The As_O defect (site 1 of 2) in Mg2ZnO3 in #71 (with 16.7% arsenic) was studied in DFT-PBE, where its lattice constant a equals 3.656 Å, its lattice constant b equals 3.983 Å, its lattice constant c equals 10.70 Å, its mean distance from the doped site to its 6 nearest neighbours equals 2.767 Å and its change in volume per atom equals 32.43 %.
Within PBE+D2, a sheet of NbSSe in R3m (2 layers) (remark: doubtful) is found to have a work function of 5.84 eV.
The neutral Mg_i defect in MgZnO2 in #156 (in-plane strain: +2% biaxial, plane: (0001), cell size: 36 atoms, μi = μi(pure element)) was studied in DFT-PBE (remark: doubtful: it includes the strain energy of another functional's geometry), where its formation energy equals 3.18 eV.
The neutral Ti_Sn defect in Ti3Sn in #221 (periodic cell with 32 atoms) was studied in DFT-PBEsol, where its density of states within about 0.4 eV of the Fermi level equals 1.381 states/eV per atom.
the SiGe (100) surface in #45 (6.8 Å slab, dangling bonds saturated with H) was studied in rSCAN, where its ionization energy equals 4.43 eV.
The F_O defect (site 7 of 8) in NbWTi2O8 in #6 (with 6.25% fluorine) was studied in DFT-PBEsol, where its density of states within about 0.4 eV of the Fermi level equals 0.386 states/eV per atom.
Within PET-MAD-S 1.6 (machine-learned potential), a 2D sheet of lead bromide (PbBr2) in #166 (1-layer) (remark: doubtful: it includes the strain energy of another functional's geometry) is found to have a formation energy of -1.16 eV/atom.
Within DFT-PBE, the L11 PtCu (10-10) surface (3.9 Å slab) is found to have a surface energy of 1.70 J/m2.
Within MACE-MPA-0 (machine-learned potential), the RuCoSi2 (100) surface in #4 (4.6 Å slab) is found to have a surface energy of 2.26 J/m2.
Within DFT (LDA), the YSc2AlN4 (11-20) surface in #160 (7.9 Å slab) is found to have a mean distance to the nearest neighbour of 2.060 Å, a distance between the film's outermost nuclei of 6.771 Å and a shortest distance between two atoms of 1.861 Å.
Within PBE0@PBE, the Sr2F3Cl (11-20) surface in #160 (8.3 Å slab) is found to have a calculated smallest direct gap of 7.144 eV.
Within DFT (r2SCAN), the W_Nb defect in schiavinatoite (BNbO4) (substitution level 1/6) is found to have a net spin moment of the cell of 1 μB and a largest spin moment on one atom of 0.754 μB.
Within PBE+D3(BJ), GaAlAs2 in #160 is found to have a calculated widest gap near the Fermi level of 0.679 eV and a calculated gap between filled and empty levels of 0.679 eV.
The neutral Si_Nb defect in NbSiC2 in #156 (periodic cell with 36 atoms) was studied in DFT-PBEsol, where its density of states within about 0.4 eV of the Fermi level equals 0.368 states/eV per atom.
Within r²SCAN+rVV10, Rb substituting for K in KAu4Sn2 in I4/mcm (1 in 4) (remark: doubtful: it includes the strain energy of another functional's geometry) is found to have a substitution energy of 0.07 eV.
Within DFT-PBE, the neutral O_i defect in In3GaN4 in #186 (vs. pure elements, 32 atoms/cell) (remark: doubtful: it includes the strain energy of another functional's geometry) is found to have a formation energy of 1.84 eV.
When GaSe (P-6m2) is measured, the volume is 24.14 Å³/atom (diffraction). Within PBE+D3(BJ), GaSe in P-6m2 is found to have a volume of 24.4 Å³/atom.
SrZrO2 in #160 was studied in DFT-PBEsol, where its elastic constant C33 equals 100.0 GPa, its elastic constant C44 equals 30.83 GPa, its Poisson's ratio (Hill average) equals 0.299, its longitudinal speed of sound in a polycrystal equals 5.124 km/s, its transverse speed of sound in a polycrystal equals 2.745 km/s and its elastic Debye temperature equals 343.6 K.
Within DFT-PBE, a neutral H vacancy (2-fold site) in BaTiTe2H2 in Pmm2 (under +0.75% of biaxial strain in the (100) plane (on the ordered crystal's own axes), 24-atom cell) is found to have a calculated gap between filled and empty levels of 0.000 eV.
the TlTaS3 (010) surface in #62 (6.9 Å slab) was studied in DFT (r2SCAN), where its mean distance to the nearest neighbour equals 2.411 Å, its distance between the film's outermost nuclei equals 6.471 Å and its shortest distance between two atoms equals 2.218 Å.
The (10-10) surface of MnNiTe2 in P-3m1 (6.9 Å film) was studied in MACE-MPA-0 (machine-learned potential), where its surface energy equals 0.22 J/m2.
Within TPSS, IrCo2NiAl4 in #47 is found to have a density of states within about 0.4 eV of the Fermi level of 0.383 states/eV per atom, a spin polarisation near the Fermi level of 18.80 % and a largest spin moment on one atom of 0.535 μB.
Within PBE+D3(BJ), a 2D sheet of nickel phosphorus trisulfide (NiPS3) in #12 (number of layers: 2) (remark: not the ground state; doubtful) is found to have a work function of 5.18 eV.
As measured, Cs2SnI6 (Fm-3m) has a volume of 43.67 Å³/atom (293 K, diffraction). cesium tin(IV) iodide (Cs2SnI6) in #225 was studied in DFT (LDA), where its volume equals 40.7 Å³/atom.